Within LDA, tetragonal CaMgP(100) surface in I4/mmm (d_slab = 10.2 Å) is found to have a WF of 3.6 eV.
orthorhombic HfIn6Ti5(001) surface in Immm (d_slab = 19.0 Å) was studied in PBEsol, where its WF equals 4.1 eV.
Within optB88-vdW, the point defect Au_{Ni} in orthorhombic CaGa4Ni in Pmma (1 out of 4) is found to have a density of electronic states g(E) within roughly 0.4 eV on either side of the Fermi level of 0.346 states/eV per atom.
H substituting for O (next to 1 Ti) in Ba3ZrTi2O9 in Amm2 (1 in 18) was studied in r2SCAN, where its cell parameter a equals 12.08 angstrom, its length of lattice vector b equals 5.823 angstrom, its cell length c equals 5.837 angstrom, its average distance from the impurity site to its closest neighbour equals 2.185 angstrom and its per-atom volume change ΔV/V0 equals -0.726 %.
tetragonal Ag3Al4Ba2Ga in P-4m2 was studied in r2SCAN, where its density of electronic states g(E) within roughly 0.4 eV on either side of the Fermi level equals 0.531 states/eV per atom.
Within SOGGA, a two-dimensional structure of AtHfN is found to have an ionisation energy of 5.0 eV.
tetragonal CaCdMg2Se2Te2 in I4/mmm was studied in PET-MAD-S 1.6 (machine-learned potential), where its formation energy from the elements equals -1.2 eV/atom.
Within r2SCAN, the point defect Si_{Sb} in tetragonal CoNi2Sb in P4/mmm (1 out of 8) is found to have a density of electronic states g(E) within roughly 0.4 eV on either side of the Fermi level of 0.838 states/eV per atom.
tetragonal CoIn5(100) surface in I4/mcm (d_slab = 3.5 Å) was studied in r2SCAN, where its calculated energy gap equals 0.0 eV.
MnP-type NiSi in Pnma was studied in optB86b-vdW, where its calculated energy gap equals 0.0 eV. Measurements on it find a band gap of 0 eV (a metal, no gap).
The point defect Au_{Si} in ilmenite-type MgO3Si (1 out of 8) was studied in HSE06, where its calculated largest gap near EF equals 2.905 eV, its calculated occupied-unoccupied gap equals 2.225 eV, its cell spin magnetic moment equals 1 μ_B and its highest spin moment of any atom equals 0.391 μ_B. When undoped MgO3Si (enstatite, Pbca) is measured, the band gap is 8.8 eV (300 K, normal-incidence specular reflectance).
Within HISS, monoclinic PdV5(110) surface in C2/m (d_slab = 11.4 Å) (remark: doubtful: it includes the strain energy of another functional's geometry) is found to have a specific surface energy of 2.6 J m⁻².
Within r2SCAN, tetragonal Hf2PtV in P4/mmm is found to have a formation energy from the elements of -0.6 eV/atom.
A (001) film of Co2Ni (about 10 Å thick ({100} on the underlying cubic axes), with Ru for the outermost Co) was studied in PBEsol, where its WF equals 5.0 eV.
Within r2SCAN-L, trigonal C2Ge4Si5Sn in P3m1 is found to have a density of electronic states g(E) within roughly 0.4 eV on either side of the Fermi level of 0.071 states/eV per atom.
Within SOGGA, cubic Br6Cs2Ta(110) surface in Fm-3m (d_slab = 3.8 Å) is found to have a density of electronic states g(E) within roughly 0.2 eV on either side of the Fermi level of 1.607 states/eV per atom.